Simulation summary

Ni3Sn [Fm-3m] was studied in LDA, where its near-Fermi-level density of states (DOS, window half-width ≈ 0.2 eV) equals 0.638 states/eV per atom and its average vF equals 5.083 10⁵ m/s.

Within PET-OMat-S (machine-learned potential), NiCuPtCo [P4mm, no. 99] is found to have a lowest zone-center optical phonon frequency (negative if imaginary) of 111.4 cm⁻¹.

Pb₂Cs₂Cl₃Br₃ [P4̄m2, no. 115] was studied in PBEsol (remark: doubtful: it includes the strain energy of another functional's geometry), where its heat of formation equals -1.46 eV per atom.

Within PBE, Sn₂CdMgO₆ [R3, no. 146] ((0001)-plane biaxial strain: +2%, cell clamped out of plane) is found to have an average nearest-neighbor distance ⟨dNN⟩ of 2.122 Å, a shortest bond length from Sn to its first coordination sphere of 2.097 Å and a distance from tin to the furthest atom in its first coordination sphere of 2.173 Å.

ordered AlP₀.₅As₀.₅ [R3m, no. 160] (pressure: 2 GPa) was studied in PBE, where its lowest zone-center optical phonon frequency (negative if imaginary) equals 86.85 cm⁻¹.

Within PBE, tetragonal perovskite RuSrO₃ [I4/mcm, no. 140] (pressure: 5 GPa) (remark: doubtful: it includes the strain energy of another functional's geometry) is found to have an enthalpy relative to the Cmcm phase of -19.19 meV/atom.

TiGeO₄ [Pmmm, no. 47] was studied in PBE, where its average electron effective mass equals 0.48 m₀.

Cd₂RuSc [Fm3̄m, no. 225] was studied in r²SCAN, where its near-Fermi-level density of states (DOS, window half-width ≈ 0.2 eV) equals 1.069 states/eV per atom and its average vF equals 3.385 10⁵ m/s.

Within PBEsol, a sheet of NbAlSe₂Te₂ is found to have a near-Fermi-level density of states (DOS, window half-width ≈ 0.2 eV) of 0.329 states/eV per atom.

HfSiC₂ [P4̄m2, no. 115] was studied in r2SCAN+rVV10, where its heat of formation equals -0.12 eV per atom.

Within PBEsol, MoAlN₂ [P3̄m1, no. 164] is found to have a V/N of 9.1 Å3/atom.

CdPbSSe [R3m, no. 160] was studied in rev-vdW-DF2, where its average electron effective mass equals 0.21 m₀.

Within PBEsol, InY₂N₃ [I4/mmm, no. 139] (remark: doubtful) is found to have a total (electronic + ionic) dielectric constant of 59.8.

Within HSE06, VGaBa₂O₆ [Pmm2, no. 25] is found to have a theoretical band-gap energy of 2.28 eV.

Within PBEsol, NbTa₂N₃ [Cm, no. 8] ((001) biaxial strain, ε = +1%) is found to have a lattice parameter along the a axis of 7.734 Å, a lattice constant b of 2.958 Å, a unit-cell parameter c of 5.799 Å, a density ρ of 12.73 g/cc, an average nearest-neighbor distance ⟨dNN⟩ of 2.206 Å and a shortest bond length from Ta to its first coordination sphere of 2.197 Å.

Within PBE+D3(BJ), trigonal Te [P3₁21, no. 152] (remark: without LO-TO splitting) is found to have an ω_max(Γ) of 127 cm⁻¹. In the lab, it shows a highest zone-centre phonon of 142 cm⁻¹ (crystalline tellurium, Raman scattering).